Calculated properties

compound	space group	case	expt.	method	remark	result
orthorhombic Ca2Cu2Zn	Immm	-	-	MACE-MPA-0 (machine-learned potential)	-	Voigt–Reuss–Hill shear modulus 20.48 GPa; polycrystalline Young's modulus (Hill) 52.83 GPa; Hill-averaged Poisson ratio 0.290; v_L (polycrystal) 4.020 km s⁻¹; transverse acoustic velocity v_T in polycrystalline form 2.187 km s⁻¹; θ_D from the mean sound velocity 262.7 K
tetragonal SrLaRu2Pb2	P4mm	-	-	r²SCAN+SOC	-	volume 26.4 Å3/atom
FeGe2	I4/mcm	+3% uniaxial strain along [100]	unstrained FeGe2 (I4/mcm): band gap = 0 eV (metallic, no gap)	BEEF-vdW	-	calculated band gap E_g 0.00 eV
monoclinic NiWSe4	P2/c	-	-	PBEsol+DMFT	-	maximum dynamically screened moment of a d shell in the paramagnetic state 0.197 μB; max. instantaneous d moment 1.084 μB; quasiparticle mass renormalisation 1.174
monoclinic Ca2LaYCu2Se6	Pm	-	-	r²SCAN	-	calculated band gap E_g 0.78 eV
NiAs-type CrS	P63/mmc	on the lattice of NbS	-	r²SCAN	-	net magnetization 1.95 Bohr magnetons per atom
rhombohedral Y6WS12	R-3	-0.8% equibiaxial strain in (0001)	-	HSE06	-	calculated direct band gap 1.469 eV; hole eff. mass (directional harmonic avg.) 0.610 mₑ; strain energy 1.256 meV/atom; average in-plane stress (tensile positive) -1.018 GPa
Cu3O2	R-3m	-	-	r²SCAN	-	electronic DOS in a window of about ±0.2 eV centered on the Fermi energy 0.264 states/eV per atom; electron spin polarization in an energy window around E_F -16.22 %; Voigt–Reuss–Hill shear modulus 11.91 GPa; polycrystalline Young's modulus (Hill) 33.38 GPa; elastic modulus C11 83.79 GPa; elastic modulus C12 65.45 GPa
tetragonal Ca2Cu6P5	I4/mmm	under biaxial strain of -2.4% in the (001) plane, other dimensions fixed	-	PBEsol	-	electronic DOS in a window of about ±0.4 eV centered on the Fermi energy 0.195 states/eV per atom; strain energy 14.58 meV/atom; average in-plane stress (tensile positive) -6.694 GPa
thortveitite (Sc2Si2O7)	C2/m	-	-	LAK	-	formation energy -3.50 eV/atom
rhombohedral Hg2Zn2S3Se	R3m	-	-	HSE06	-	calculated direct band gap 1.189 eV
monoclinic NiSi2P3	Cm	Cm-ordered	-	PBEsol	-	electronic DOS in a window of about ±0.4 eV centered on the Fermi energy 0.306 states/eV per atom; configurational energy (Imm2 ordering taken as zero) 45.88 meV/atom
tetragonal Y2AsBi	P4/mmm	-	-	MS2	-	volume 27.7 Å3/atom
trigonal MgLuNi2P2	P-3m1	-	-	PBEsol+SOC	-	calculated band gap E_g 0.00 eV
FeCoPI	-	isolated sheet, both in-plane lattice constants changed by +2%	-	optB88-vdW	doubtful	vacuum work function 3.25 eV
MgHg2SSe2	P3m1	on the lattice of MgCd2SSe2	-	rSCAN	-	electronic DOS in a window of about ±0.2 eV centered on the Fermi energy 0.331 states/eV per atom
TiSn3S4Te4	C2	+0.75% biaxial strain in the (100) plane	-	PET-MAD-S 1.6 (machine-learned potential)	-	volume 27.9 Å3/atom
reidite (ZrSiO4)	-	P = 8 GPa	-	PBEsol	-	median optical excitation energy 9.422 eV
tetragonal V5CuFe4	P4/mmm	-	-	r²SCAN	doubtful: it relaxed to a cell whose proportions differ from the given one's by over 8%; without LO-TO splitting	ω_max(Γ) 292 1/cm
monoclinic Rb2Al2BiAsH2	Pm	under uniaxial strain of -0.8% in the [010] direction	-	r²SCAN	-	volume 25.9 Å3/atom
tetragonal MnFeCo3Pt3	P4mm	-	-	SCAN	-	electronic DOS in a window of about ±0.2 eV centered on the Fermi energy 0.744 states/eV per atom; electron spin polarization in an energy window around E_F -47.83 %; largest atomic spin magnetic moment 3.558 μB
trigonal ordered In0.5Ga0.5P	P3m1	under biaxial strain of +3% in the (0001) plane, other dimensions fixed	-	HSE06	-	nearest-neighbor distance averaged over all atoms 2.468 Å; minimum first-shell distance around Ga 2.392 Å; first-shell Ga bond distance (max.) 2.491 Å
calcite-type NiCO3	-	under uniaxial strain of -1% in the [1-100] direction	-	SCAN	not the ground state	calculated band gap E_g 2.63 eV
monoclinic RhNiCu5	Cm	-	-	r²SCAN	-	formation energy 0.05 eV/atom
orthorhombic Au6InSn	Cmmm	-	-	LDA	-	formation energy -0.06 eV/atom
SrCu2O2	I41/amd	+2.25% uniaxial strain along [110], other dimensions held	-	r²SCAN	-	hole eff. mass (directional harmonic avg.) 0.831 mₑ; strain energy 1.793 meV/atom; tension-positive uniaxial stress 2.049 GPa
tetragonal Mn2Co4SiGe	P4/mmm	+2% equibiaxial strain in (001)	-	WC	-	net magnetization 1.25 Bohr magnetons per atom
orthorhombic Hg6ZnCd5Se4Te8	Fmm2	-	-	r²SCAN	-	volume 32.6 Å3/atom
monoclinic Na2VS2F	C2/m	[010]–[100] shear strain: +2.25%	-	HISS	-	strain energy 1.059 meV/atom; shear stress component 0.916 GPa
RuIrNi3Al5	P-1	P-1 order with 33% unlike pairs	-	BEEF-vdW	doubtful: it includes the strain energy of another functional's geometry	configurational energy (Cm ordering taken as zero) 1.194 meV/atom
rhombohedral Sn3Te4	R-3m	+0.75% equibiaxial strain in (0001)	-	r²SCAN+rVV10	-	volume 33.2 Å3/atom
Tl3BiTe4	I4/mmm	-	-	PBEsol	-	formation energy -0.18 eV/atom